Computed values

Hf3Ge2 (101) (P4/mbm), film 6.5 angstroms in thickness / hybrid DFT (HSE06) / computed energy gap: 0.0 eV [observed: bulk Hf3Ge2 (P4/mbm): band gap = 0 eV (metallic, no gap)]
GaCo2Ge2 (P-3m1), neutral Ga interstitial, 30-atom supercell, elemental reference states / SevenNet-0 (machine-learned potential) / formation energy: 2.0 eV
GaZn3Ca (I4mm) / hybrid DFT (HSE06) (remark: doubtful: it includes the strain energy of another functional's geometry) / ΔE_f: -0.3 eV/atom
Mo3TiS7Se (Pm), neutral S vacancy defect (site 4 of 7), supercell of 24 atoms / rVV10 / density of states within about 0.4 eV of the Fermi energy: 0.217 states/eV per atom
NiIrSrSb2, slab cut parallel to the (100) plane, around 11 Å in thickness, indices relative to the ordered structure's axes, outermost Ir exchanged for Ru / TM / work function Φ: 3.8 eV
Ru5Ti4Ge (101) (P4/mmm), film 9.0 angstroms in thickness / DFT (PBEsol) / computed energy gap: 0.0 eV
Pb2SSe (Pm), Br substitutional on S (site 2 of 3), 1 in every 6 substituted / DFT (r2SCAN) (remark: doubtful: it includes the strain energy of another functional's geometry) / substitution energy: 0.0 eV
AgNbS3 (Cmcm) / hybrid DFT (HSE06) (remark: doubtful) / computed energy gap: 0.3 eV
Mo2S3Te (P2/m), neutral interstitial H atom, 24-atom supercell, elemental reference states / rVV10 / formation energy: 1.3 eV
Cs3H2F (I4/mmm), Cl substitutional on F, 1 in every 5 substituted / DFT (r2SCAN) / a-axis length: 4.461 Å / unit-cell parameter c: 18.94 Å / mean dopant–neighbour distance over the 6 closest atoms: 3.387 Å / volume change per atom: 4.422 %
HfRhAl (Pnma) / r2SCAN-L / density of states within about 0.4 eV of the Fermi energy: 0.490 states/eV per atom
NaRbTeBr6 (P312) / DFT (PBEsol) / computed minimum direct energy gap: 2.702 eV
Cd2OTe (110) (I-42d), film 6.1 angstroms in thickness / N12-SX (remark: doubtful: this k-mesh is coarse for a metal) / electron affinity: 3.8 eV
Ta2W2Mo (R-3m), (11-20) surface, 9.0 Å film / DFT (r2SCAN) / work function Φ: 4.7 eV
Ag2ScMgF7 (Imm2), Br substitutional on F (site 1 of 6), 1 in every 28 substituted / hybrid DFT (HSE06) / substitution energy: 2.5 eV
GaCuHf4C2 (P-6m2), Zn substitutional on Cu, 1 in every 4 substituted / optB88-vdW (remark: doubtful: it includes the strain energy of another functional's geometry) / substitution energy: -0.4 eV
Li5CuO4 (C2/m) / N12-SX / 50th-percentile optical transition energy: 6.286 eV
trirutile zinc tantalate (001), film 18.3 angstroms in thickness / hybrid DFT (HSE06) / surface energy: 1.9 J m⁻²
Mo2SSe2Te (Cm), two-dimensional (2D) nanosheet, 1-layer-thick film / HSE06+D3 / cleavage energy E_cl: 0.3 J m⁻²
CoMo3 (Pm-3n) / DFT (r2SCAN) / cell volume per atom: 15 A^3/atom
Hg2Cd2MgS5 (I-4m2), Al substitutional on Mg, 1 in every 5 substituted / DFT (PBEsol) / computed largest eigenvalue gap in the neighborhood of the Fermi level: 0.650 eV / computed E_LUMO − E_HOMO: 0.000 eV
Cu2NiCo3 (Pm) / BLYP / density of states within about 0.4 eV of the Fermi energy: 1.168 states/eV per atom / spin polarisation of the electronic states near the Fermi level: -72.16 % / maximum site-projected spin moment: 1.650 μB
Te2SeO7 (Pmn21) / rVV10 / computed energy gap: 2.9 eV
AgNa2Cl3 (I4/mmm), neutral Na vacancy defect, 30-atom supercell, elemental reference states / DFT (PBEsol) (remark: doubtful) / formation energy: 3.4 eV
Ir5Ta4 (I4/mmm) / MACE-MPA-0 (machine-learned potential) / ΔE_f: -0.6 eV/atom
CaHfO3 (R-3), (0001) surface, 10.1 Å film / r2SCAN+D3(BJ) / IP: 4.3 eV
CuRh5Sc2B2 (P4/mbm), Fe substitutional on Cu, 1 in every 4 substituted / hybrid DFT (HSE06) (remark: doubtful: it includes the strain energy of another functional's geometry) / substitution energy: -0.9 eV
Ca2ZnO3 (Immm), (100) surface, 9.7 Å film / LDA+U / IP: 4.3 eV
Cd2BaCs2Se4 (010) (C2/m), film 8.9 angstroms in thickness / DFT (r2SCAN) / surface energy: 0.5 J m⁻²
Sc2MnRh3 (P-3m1) / hybrid DFT (HSE06) (remark: doubtful: it includes the strain energy of another functional's geometry) / ΔE_f: -1.1 eV/atom
InKRb2F6 (I4/m), Pb substitutional on In, 1 in every 4 substituted / DFT (PBEsol) / computed E_LUMO − E_HOMO: 0.249 eV
Al6CuTi7 (P2/m) / DFT (r2SCAN) / a-axis length: 6.870 Å / b lattice parameter: 2.817 Å / unit-cell parameter c: 11.58 Å